First-principles data

Compound  Space group  System  Functional  Remark  Result  experiment
PbVO3Cl  Pnma  -  SCAN  -  cell volume per atom 15.9 Å3/atom  -
Li2ZnGe  F-43m  structure relaxed at the r²SCAN level  QSGW  -  calculated band gap 0.51 eV  -
PtAs2  Pa-3  -  DFT-PBEsol  -  cell volume per atom 17.8 Å3/atom  volume = 17.70 Å³/atom (diffraction)
LiBa4Ga5Se12  P-421c  -  DFT-PBE  -  formation energy per atom -1.23 eV per atom  -
CsYZnSe3  Cmcm  lattice parameters and atomic positions from r2SCAN+rVV10  QSGW  -  calculated direct band gap 4.38 eV  band gap = 2.29 eV ((001) face, optical)
CsCuS6  P-1  -  revTPSS  it relaxed far from the starting structure  cell volume per atom 30.3 Å3/atom  volume = 25.24 Å³/atom (diffraction)
Heusler Pd2MnSn  -  -  AM05  -  unit cell dimension a 6.314 Å  a = 6.38 Å (L21, 298 K)
ZrI3  Pmmn  -  DFT-PBE  -  cell volume per atom 48.5 Å3/atom  ZrI3 (P63/mcm): volume = 37.78 Å³/atom (diffraction)
Sr2SnS3F2  Pnma  -  DFT-PBE  -  formation energy per atom -2.17 eV per atom  -
alpha-Cr  -  -  DFT-PBEsol  -  cell volume per atom 11.1 Å3/atom  volume = 11.99 Å³/atom (diffraction)
OsSe2  Pa-3  -  B3LYP  -  unit cell dimension a 6.052 Å  a = 5.94 Å (C2 (pyrite type), diffraction)
NbS2Cl2  C2/m  -  DFT (r2SCAN)  -  formation energy per atom -1.24 eV per atom  -